According to MACE-MPA-0 (machine-learned potential), AgO2Rb5Se (space group P4/mmm) has a shear modulus (Hill average) of 9.54 GPa, a Young's modulus (Hill average) of 24.83 GPa, an elastic constant C11 of 38.71 GPa, an elastic constant C12 of 5.96 GPa, an elastic constant C13 of 12.26 GPa and an elastic constant C33 of 53.86 GPa.
At the GGA-PBEsol level, In2MgS2Se2 (space group C2) shows an energy of formation of -0.75 eV/atom.
At the LDA level, Si2TiW (space group Pmn21) (-3.6% equibiaxial strain in (010)) shows a volume of 13.6 Å³/atom.
According to M06-SX, alpha-soda ash has a calculated band gap of 5.31 eV.
According to r²SCAN, AlNb2Ta (space group P4/mmm) has an elastic Debye temperature of 348.3 K.
According to MS2, HfSnO4 (space group P-4m2) has a volume of 11.2 Å³/atom.
At the GGA-PBEsol level, GaGeSc (space group Cmcm) shows an elastic Debye temperature of 336.0 K.
According to optB88-vdW, Ag3Sr (space group Pmmn) (remark: doubtful: it includes the strain energy of another functional's geometry) has an energy of formation of -0.24 eV/atom.
At the r²SCAN level, In4S2SeTe3 (space group Imm2) (at the lattice parameters of Sb4S2SeTe3) shows a mean distance to the nearest neighbour of 2.882 Å and a mean distance from the In site to its first shell of neighbours of 3.031 Å.
At the GGA-PBEsol level, SiGe3 (space group P3m1) shows an energy of formation of 0.02 eV/atom.
According to MACE-MPA-0 (machine-learned potential), K2O (space group P42/mnm) has a volume of 27.0 Å³/atom. In experiments on K2O (Fm-3m), the volume is 22.22 Å³/atom (diffraction).
At the HSE level, AlCu4Mg3 (space group I4/mmm) shows a volume of 15.0 Å³/atom.
According to rev-vdW-DF2, CrV2CN2 (space group Fmmm) has a density of states within about 0.4 eV of the Fermi level of 0.759 states/eV per atom and a largest spin moment on one atom of 1.293 μB.
At the SevenNet-l3i5 (machine-learned potential) level, PuNi3-type Ni3Y shows a volume of 14.4 Å³/atom. Experiment gives it a volume of 14.57 Å³/atom (diffraction).
At the MACE-MPA-0 (machine-learned potential) level, CsNbO4Rb2 (space group Fmm2) shows a volume of 25.8 Å³/atom.
At the r²SCAN level, BHfRh3 (space group Pm-3m) shows a density of 12.03 g/cm³, a mean distance to the nearest neighbour of 2.218 Å, a lattice constant a of 4.096 Å and a mean distance from the Hf site to its 12 nearest neighbours of 2.896 Å.